With DFT-PBEsol, we obtain for Au2GaSb (space group R3m, rhombohedral) a volume of 21 Å³/atom.
With DFT-r2SCAN, we obtain for CuGeP2 (space group I-42d, tetragonal) a volume of 19 Å³/atom.
Calculations on HfAsBi (space group P4/nmm, tetragonal) with mBEEF yield a volume of 23 Å³/atom.
Calculations on Lu2PdZnO6 (space group R-3, rhombohedral) with DFT-HSE06 yield a volume of 12 Å³/atom.
With DFT-PBEsol, we obtain for TaW4Mo (space group P-1, triclinic) a volume of 16 Å³/atom.
With DFT-PBEsol, we obtain for anti-CdI2-type dititanium oxide a volume of 12 Å³/atom.
Calculations on Sr2TeI2 (space group P-3m1, trigonal) (biaxially strained by +2% in the (0001) plane) with PET-MAD-S 1.6+D3(BJ) (machine-learned potential) yield a volume of 42 Å³/atom.
With MACE-MPA-0 (machine-learned potential), we obtain for CoAuSn (space group I4/mmm) a volume of 18 Å³/atom.
With DFT (LDA), we obtain for Pd2Al (space group Cmc21, orthorhombic) a volume of 14 Å³/atom.
With DFT-HSE06, we obtain for CdZn2S2Se (space group C222, orthorhombic) a volume of 20 Å³/atom.
Calculations on Co3NiMn4 (space group Im-3m, cubic) with MEAM (force field) yield a volume of 11 Å³/atom.
With DFT-r2SCAN, we obtain for iridium monoboride (IrB) (space group Cmcm, orthorhombic) a volume of 11 Å³/atom.
With DFT-PBEsol, we obtain for LaPtBN (space group P4/nmm, tetragonal) a volume of 14 Å³/atom.
With PET-OMat-S (machine-learned potential), we obtain for NaK2I3 (space group P-3m1, trigonal) a volume of 42 Å³/atom.
Calculations on Ru2C (space group Pnnm, orthorhombic) with PET-MAD-S 1.6 (machine-learned potential) yield a volume of 11 Å³/atom.
Calculations on ScTiP2 (space group R-3m, rhombohedral) (pressurized to 5 GPa) with DFT-r2SCAN yield a volume of 16 Å³/atom.
With DFT-HSE06, we obtain for CdZn3Se4 (space group P-4m2, tetragonal) a volume of 25 Å³/atom.
With DFT-HSE06, we obtain for Pt3AuAl8 (space group Pm-3m, cubic) a volume of 17 Å³/atom.
With HSE03, we obtain for FePt2Ni (space group P4/mmm, tetragonal) (biaxially strained by +0.5% in the (001) plane) a volume of 14 Å³/atom.
Calculations on Cd2ZnSe3 (space group Cmc21, orthorhombic) with PET-OMat-S (machine-learned potential) yield a volume of 28 Å³/atom.
With DFT-HSE06, we obtain for TaWIr10 (space group C2/m, monoclinic) a volume of 14 Å³/atom.
Calculations on WTi3CN (space group Amm2) with optB88-vdW yield a volume of 13 Å³/atom.
Calculations on Hf2V2CN3 (space group Cmmm) with DFT-r2SCAN yield a volume of 11 Å³/atom.
With DFT-PBEsol, we obtain for CdSnSiO5 (space group C2/c) a volume of 12 Å³/atom.
With DFT-r2SCAN, we obtain for Mg3Zr (space group P-6m2, hexagonal) a volume of 22 Å³/atom.
Calculations on O1-NiO2 (space group P-3m1) with r2SCAN+rVV10 yield a volume of 10 Å³/atom.
With PET-OMAD-S (machine-learned potential), we obtain for Pb7S3Se4 (space group R3m) a volume of 27 Å³/atom.
Calculations on TaMoCN (space group Pmm2, orthorhombic) with DFT-PBEsol yield a volume of 10 Å³/atom.
Calculations on barium bismuthate (BaBiO3) (space group R3, rhombohedral) with DFT-PBEsol yield a volume of 18 Å³/atom. Experimentally, BaBiO3 (C2/m) has a volume of 16.35 Å³/atom (diffraction).
Calculations on CaZnSi (space group P63/mmc, hexagonal) with HISS yield a volume of 21 Å³/atom.
With HSE06+D3(BJ), we obtain for In3GaSe3S (space group Cm, monoclinic) (+1% [001] uniaxial strain) a volume of 26 Å³/atom.
Calculations on RbClF2 (space group R-3m) with DFT-r2SCAN yield a volume of 26 Å³/atom.